{"compound": "Ni4Mn2NbTa", "space_group": "P4/mmm", "system": "uniaxially strained by -1% along [001]", "method": "DFT-PBEsol", "DOS near EF (about ±0.2 eV) [states/eV per atom]": 0.714, "spin polarization around the Fermi energy [%]": -31.17, "largest on-site spin moment [μB]": 2.108, "strain energy per atom [meV atom⁻¹]": 1.085, "σ (uniaxial, tension positive) [GPa]": -2.423}
{"compound": "ferroelectric lithium tantalate", "method": "PET-OMAD-S (machine-learned potential)", "volume [Å^3/atom]": 10.5, "measured": "volume = 10.57 Å³/atom (293 K, diffraction)"}
{"compound": "GaCdNi4Ti2", "space_group": "P4/mmm", "system": "at the lattice parameters of Ti2Ni4InGa", "method": "DFT-HSE06", "remark": "doubtful: it relaxed to a cell whose proportions differ from the given one's by over 8%", "DOS near EF (about ±0.2 eV) [states/eV per atom]": 0.571}
{"compound": "IrTiHf2O8", "space_group": "C2/m", "system": "(001) in-plane biaxial strain of -4.5%", "method": "vdW-DF2", "magnetization M [μB/atom]": 0.08}
{"compound": "HgCd5STe5", "space_group": "Pmm2", "method": "DFT-HSE06", "electron effective mass [m_e]": 0.09}
{"compound": "CoPtNi2Si5", "space_group": "P3m1", "method": "DFT-r2SCAN", "volume [Å^3/atom]": 13.3}
{"compound": "TaFeRh6", "space_group": "P4/mmm", "method": "DFT (LDA)", "calculated bandgap energy [eV]": 0.00}
{"compound": "AlNi2V", "space_group": "P4/mmm", "method": "DFT-PBEsol", "volume [Å^3/atom]": 11.6}
{"compound": "orthorhombic cesium lead bromide", "system": "uniaxially strained by -2.4% along [010]", "method": "DFT-PBEsol", "calculated minimum direct band gap [eV]": 2.899}
{"compound": "Ni2In-type MnFeGe", "space_group": "P63/mmc", "method": "DFT-r2SCAN", "E_form [eV per atom]": -0.02}
{"compound": "FrRb2NbTe4", "space_group": "I-42m", "method": "PET-MAD-S 1.6 (machine-learned potential)", "volume [Å^3/atom]": 45.9}
{"compound": "Li2Na2AgRb3Te4", "space_group": "Fmm2", "method": "DFT-HSE06", "volume [Å^3/atom]": 33.8}